| Formula | Symmetry | Case | Method | Remark | Result | lab value |
|---|---|---|---|---|---|---|
| trigonal GdI2 | P-3m1 | - | r2SCAN+rVV10 | - | area-normalized exfoliation energy 13.6 meV/Å^2 | - |
| orthorhombic CuPdO3 | Cmmm | - | r2SCANh | - | calculated VBM–CBM gap 0.96 eV | - |
| orthorhombic Cs2RbAl2AsSe3 | Pmn21 | - | r2SCAN+rVV10 | - | volume per atom 33.8 Å3/atom | - |
| W2Co3Si | P63/mmc | (20-23) surface | r2SCAN meta-GGA | - | surface energy 3.11 J m⁻² | - |
| rhombohedral ScNi3Cu2 | R3m | slab: large | RPBE | −0.71 eV on another face | difference in energy of adsorption (H minus N) at the GGA-RPBE level -0.12 eV | - |
| cubic YbHg2In | Fm-3m | - | r2SCAN+rVV10 | - | formation energy -0.49 eV/atom | - |
| tetragonal ThHfO4 | I41/a | - | r2SCAN meta-GGA | - | net magnetic moment μ 0.00 μB per atom | - |
| orthorhombic Ge3Ru2O10 | Cmmm | - | r2SCAN meta-GGA | - | net magnetic moment μ 0.00 μB per atom | - |
| rhombohedral NaScTe2 | R-3m | - | G0W0 with spin-orbit coupling | - | calculated VBM–CBM gap 1.65 eV | band gap 1.2 eV (powder, optical absorption) |
| tetragonal CuRhZrS4 | P4122 | - | HSE06 hybrid DFT | - | calculated direct band gap 1.55 eV; calculated fundamental gap including spin–orbit effects 1.53 eV | - |
| rhombohedral K2Pb(OH)6 | R-3 | - | r2SCAN+rVV10 | - | volume per atom 10.6 Å3/atom | - |
| In3GaO6 | R-3 | (11-23) surface | r2SCAN meta-GGA | - | surface energy 1.29 J m⁻² | - |
| orthorhombic TiSn2O6 | Pbcn | - | r2SCAN meta-GGA | - | volume per atom 11.3 Å3/atom | - |
| rhombohedral Mg5TeSe3S | R3m | (10-17) surface plane | r2SCAN+rVV10 | - | surface energy 0.53 J m⁻² | - |
| Lu2MoO6 | P321 | - | r2SCAN+U | - | modulus of elasticity in shear 51.4 GPa; E-modulus 136 GPa | - |
| monoclinic Nd7ThRu8O24 | Pm | - | r2SCAN meta-GGA | - | modulus of elasticity in shear 60 GPa; E-modulus 163 GPa | - |
| monoclinic Ac2MgHfTe6 | P21/c | - | r2SCAN+rVV10 | - | theoretical density 7.31 g/cm³; E_hull (compound itself excluded from the hull) 17 meV per atom; E_coh 4.56 eV/atom | - |
| rhombohedral Ta2WC3 | R-3m | (01-15) surface plane | r2SCAN meta-GGA | - | surface energy 2.61 J m⁻² | - |
| orthorhombic LiGeB6 | Cmce | (010) surface plane | r2SCAN meta-GGA | - | surface energy 2.14 J m⁻² | - |
| Nd2Ru2Al2B | I4/mmm | - | r2SCAN meta-GGA | - | theoretical density 6.73 g/cm³; E_hull (compound itself excluded from the hull) -3 meV per atom; electronic DOS g(EF) 0.50 per eV per atom | - |
| cubic Sr2HfSiO6 | Fm-3m | - | r2SCAN meta-GGA | - | electronic contribution to the dielectric constant 3.93; lowest zone-centre optical mode frequency 98 1/cm; highest zone-centre phonon wavenumber with the longitudinal-optical (LO) correction 862 1/cm | - |
| ε-FeSi | P213 | (201) surface plane | r2SCAN meta-GGA | - | surface energy 2.25 J m⁻² | - |
| monoclinic PdSnSi22O48 | C2/m | - | r2SCAN0 | - | formation energy -2.78 eV/atom | - |
| MnF2 | Pca21 | - | r2SCAN+U | - | E_hull (compound itself excluded from the hull) 7 meV per atom | - |
| monoclinic GaCl3 | C2/m | - | HSE06 hybrid DFT | - | calculated VBM–CBM gap 5.45 eV | - |
| orthorhombic Ca3GaAs3 | Pnma | - | r2SCAN meta-GGA | - | theoretical density 4.01 g/cm³; E_hull (compound itself excluded from the hull) -22 meV per atom; E_coh 3.73 eV/atom | density 4.02 g/cm³ (orthorhombic, calculated from X-ray cell) |
| orthorhombic Nd3NS3 | Pnma | - | r2SCAN meta-GGA | - | modulus of elasticity in shear 32 GPa; E-modulus 83 GPa | - |
| Rb2MgHfS4 | P2/c | - | r2SCAN+rVV10 | - | volume per atom 23.8 Å3/atom | - |
| monoclinic KNa3Ga4Te8 | P21 | - | HSE06 hybrid DFT | - | calculated fundamental gap including spin–orbit effects 2.19 eV | - |
| hexagonal K2Sc6Te9 | P-62m | - | DFT (PBEsol) | - | calculated VBM–CBM gap 0.00 eV | - |
| orthorhombic HfNi | Pnma | (102) surface plane, NSP calculation | r2SCAN meta-GGA | - | vacuum work function 4.04 eV | - |
| tetragonal SrAcMgAsO6 | P4/nmm | - | r2SCAN meta-GGA | - | volume per atom 11.9 Å3/atom | - |